Formula & Space group & Case & Method & Remark & E$_{form}$ [eV/atom] & experiment \\
\hline
monoclinic Ru$_{3}$WO$_{8}$ & P2/m, monoclinic & - & PBEsol & - & -1.35 & - \\
monoclinic Ga$_{2}$In$_{4}$PAs$_{5}$ & C2, monoclinic & - & SevenNet-0 (machine-learned potential) & - & -0.26 & - \\
WSeTe & P-3m1 & P-3m1 order with 25% unlike pairs & PBE+D3(BJ) & - & -0.30 & - \\
rhombohedral HgZnSSe & R3m, rhombohedral & - & PW91 & - & -0.59 & - \\
trigonal Ga$_{3}$Te$_{2}$S & P$\bar{3}$m1, trigonal & - & PBEsol & - & -0.25 & - \\
cubic zirconium(IV) oxide & - & - & r2SCAN & - & -3.75 & ZrO2 (phase not stated): formation enthalpy = -1100.6 kJ/mol (298 K) \\
orthorhombic FeTiGe & Ima2, orthorhombic & - & PBE & - & -0.54 & - \\
tetragonal SbTe$_{4}$ & P4/mcc, tetragonal & - & LDA & - & 0.08 & - \\
trigonal Al$_{10}$ReTa & P312, trigonal & - & PBEsol & - & -0.21 & - \\
NiAs-type palladium monoantimonide & - & initial space group P63/mmc & PBEsol & - & -0.46 & - \\
monoclinic Sn$_{7}$Se$_{6}$Te & C2/m, monoclinic & - & PBEsol & - & -0.42 & - \\
Nb3HfO8 & Imm2 & - & r2SCAN & - & -3.00 & - \\
rhombohedral RuHf$_{3}$N$_{4}$ & R$\bar{3}$m, rhombohedral & - & PET-OMat-S (machine-learned potential) & - & -1.28 & - \\
trigonal AlIn$_{5}$P$_{6}$ & P3m1, trigonal & - & PBE & - & -0.28 & - \\
monoclinic MoTiN$_{2}$ & Cc, monoclinic & - & optB88-vdW & doubtful: it includes the strain energy of another functional's geometry & -1.24 & - \\
rhombohedral Sc$_{2}$O$_{3}$ (scandium sesquioxide) & R$\bar{3}$, rhombohedral & - & r2SCAN & doubtful: it includes the strain energy of another functional's geometry & -3.79 & Sc2O3 (Ia-3): formation enthalpy = -1908 kJ/mol (298 K, Kubaschewski thermochemical tables) \\